Formula, Space group, Case, experimental value, Method, Remark, Result
Hf4Fe3Pt, Pmmm, spins alternating (100) planes, -, DFT-r2SCAN, -, net moment 0.0 μB per atom
ordered Sr0.5Ca0.5SO4, R-3, -, -, SevenNet-l3i5 (machine-learned potential), -, elastic constant C44 29.72 GPa; Poisson's ratio (Hill average) 0.304; longitudinal speed of sound in a polycrystal 4.799 km/s; transverse speed of sound in a polycrystal 2.548 km/s; elastic Debye temperature 356.6 K
Hf2W7, P-3m1, -, -, PET-OMat-S (machine-learned potential), -, volume 17 Å³ per atom
C4H6P10, P21/c, -, -, rVV10, -, volume 16 Å³ per atom
ruthenium monosilicide, P21/c, -, -, SOGGA, -, density of states within about 0.2 eV of the Fermi level 0.521 states/eV per atom
In2ZnSiO4, C2/m, -, -, DFT-r2SCAN, -, energy of formation -1.8 eV per atom
In3AsSb2, Cm, -, -, DFT-HSE06, -, density of states within about 0.2 eV of the Fermi level 0.341 states/eV per atom
FePd6Ni, P4/mmm, -, -, optB86b-vdW, -, net moment 0.7 μB per atom
titanium disulfide, R-3m, at 1 GPa, TiS2 (C2/m) at ambient pressure: volume = 39.12 Å³/atom (diffraction), BEEF-vdW, -, volume 21 Å³ per atom
Cu4CdSnS6, P2/m, -, -, DFT-HSE06, -, energy of formation -0.2 eV per atom
InAl2Sb3, Imm2, +1.5% shear strain between [010] and [100], -, mBJ, doubtful, mean electron mass 0.09 electron masses
MnIrPt6, I4/mmm, -1.2% biaxial strain in the (001) plane, -, HISS, -, calculated band gap 0.0 eV